First-principles data

Y4Se3S2 in C2/m, (201) surface / r2SCAN meta-GGA / workfunction: 3.2 eV
BCr<sub>3</sub>O<sub>6</sub> in Pnma, #62 / r2SCAN meta-GGA / volume per atom: 9 A^3/atom [experimental value: volume = 9.14 Å³/atom (diffraction)]
Ba<sub>2</sub>InSbSe<sub>5</sub> in Cmc2<sub>1</sub>, #36 / r2SCANh / calculated electronic band gap: 1.6 eV [experimental value: band gap = 1.92 eV (powder)]
ordered CaTe<sub>0.2</sub>S<sub>0.8</sub> in I4/mmm, #139 / r2SCAN meta-GGA / net magnetic moment μ: 0.0 Bohr magnetons per atom
Y-Ni-Ru-Bi compound Y<sub>8</sub>Ni<sub>8</sub>RuBi<sub>7</sub> in F-43m, #216 / r2SCAN meta-GGA / volume per atom: 22 A^3/atom
AsC<sub>16</sub>Nb<sub>48</sub> in P1, #1, ISPIN = 1 / r2SCAN meta-GGA / volume per atom: 15 A^3/atom
InPt2Tb (11-20) in P63/mmc, no. 194 / r2SCAN meta-GGA (remark: on (11−20), O next to Tb, H to Pt and Tb) / r2SCAN H<sub>2</sub>O* dissociation barrier: 0.39 eV / transition-state energy E<sub>TS</sub> for dissociative adsorption of H<sub>2</sub>O (r²SCAN): -0.581 eV
ZrAl2 in Fd-3m / r2SCAN meta-GGA / bulk modulus B: 122 GPa
spinel Cu2GeO4 in I41/amd / r2SCAN meta-GGA (remark: the crystal is unstable) / reaction energy for O<sub>2</sub> evolution: 2.79 eV per molecule
N<sub>2</sub>SiSr in P2<sub>1</sub>/c, #14, (1 0 0) slab / the study of adsorption in HSE06 (starting from r2SCAN's structures) / HSE06-calculated oxygen adsorption energy ΔE_O: 1.46 eV / HSE06-calculated sulfur adsorption energy ΔE_S: -0.43 eV / ΔΔE_ads(O − S) from HSE06 hybrid DFT: 1.89 eV
Ti2Co3Sn in P-3m1, (11-20) surface / r2SCAN meta-GGA / E<sub>surf</sub>: 2.1 J m-2
GaO<sub>64</sub>Sc<sub>31</sub> in Cm, #8 / HSE06 hybrid DFT / calculated electronic band gap: 5.3 eV
copper mercury indium telluride Cu<sub>7</sub>HgIn<sub>8</sub>Te<sub>16</sub> in I-4, #82, (1 0 0) slab / r2SCAN meta-GGA / E<sub>surf</sub>: 0.3 J m-2
strontium palladium fluoride SrPdF<sub>4</sub> in I4/mcm, #140 / HSE06 hybrid DFT / calculated E<sub>g</sub>^dir: 3.62 eV
SSeZr in P2<sub>1</sub>/m, #11, neutral vacant Zr site (VZr) / r2SCAN+rVV10 / change in total cell magnetization due to one vacancy: 0.00 μ_B
SrMg3Cd12Te16 in I-43m / HSEsol / bandgap calculated with spin–orbit coupling (SOC): 1.58 eV / theoretical density: 5.32 g/cm³ / E<sub>compound</sub> − E<sub>competing</sub> phases: 36 meV per atom